crystal & symmetry & system & theory & remark & static k value & lab value \\
\hline
PbZnNa2SeS3 & Cm & - & DFT (r2SCAN) & doubtful & 8.7 & - \\
MgCa2O3 & Immm & 4.5 GPa & DFT (PBEsol) & doubtful: two programs disagree under PBEsol & 21.7 & - \\
Lu3LaS8 & P1 & - & DFT (PBEsol) & - & 12.9 & - \\
KAlO2 & C2 & - & DFT (PBEsol) & - & 6.3 & - \\
RhSrKH6 & F-43m & - & DFT (r2SCAN) & - & 7.9 & - \\
Zn3HgS2Se2 & Cmm2 & - & DFT (PBEsol) & doubtful & 12.3 & - \\
Li2Cs2SeTe & P4mm & - & DFT (PBEsol) & - & 9.3 & - \\
MgBeZn2Te4 & P3m1 & - & r2SCAN+D3(BJ)-ATM & - & 9.0 & - \\
Rb2OsO2F4 & C2/m & - & DFT (PBEsol) & doubtful & 8.6 & - \\
GaYO2Se & P4mm & - & DFT (PBEsol) & doubtful & 12.8 & - \\
InCsSe2 & C2/c & - & DFT (r2SCAN) & - & 8.8 & - \\
InKMg2S4 & I-42m & with the lattice vectors of Mg2AgInS4 & r2SCAN+D4 & - & 6.0 & - \\
SnHf2GeO8 & I-4m2 & - & DFT (r2SCAN) & - & 21.8 & - \\
AuSiAs & R3m & -1.5% [11-20] uniaxial strain & DFT (r2SCAN) & - & 12.0 & - \\
calcium ferrite-type In2SrO4 & - & -0.8% (001) biaxial strain & DFT (r2SCAN) & - & 12.8 & unstrained In2SrO4 (Pnma): static permittivity = 11.2 (polycrystal, infrared reflectivity) \\
KSe & P63/mmc & - & r2SCAN+D3(BJ) & doubtful & 6.3 & - \\
Ge2N2O & Cmc21 & -2% uniaxial strain along [010] & DFT (PBEsol) & - & 7.6 & - \\
CdZn7Se2Te6 & Pmm2 & - & DFT (PBEsol) & doubtful & 11.6 & - \\
LuSb2O4Cl & P4/mmm & +0.8% (100) biaxial strain & DFT (PBEsol) & - & 36.6 & - \\
monoclinic BaCO3 & - & 4 GPa & DFT (r2SCAN) & - & 7.7 & BaCO3 (Pnma) at ambient pressure: static permittivity = 8.53 (291 K, at 200 kHz) \\
HgLiFrTeSe & C222_1 & - & DFT (PBEsol) & doubtful & 14.1 & - \\
SrO2 & Cmcm & - & DFT (PBEsol) & - & 6.9 & - \\
Sc2ZnGeO6 & R3 & +1.8% shear strain between [11-20] and [1-100] & DFT (PBEsol) & - & 19.4 & - \\
Cd3LiCsO4 & Cm & - & DFT (PBEsol) & doubtful & 14.2 & - \\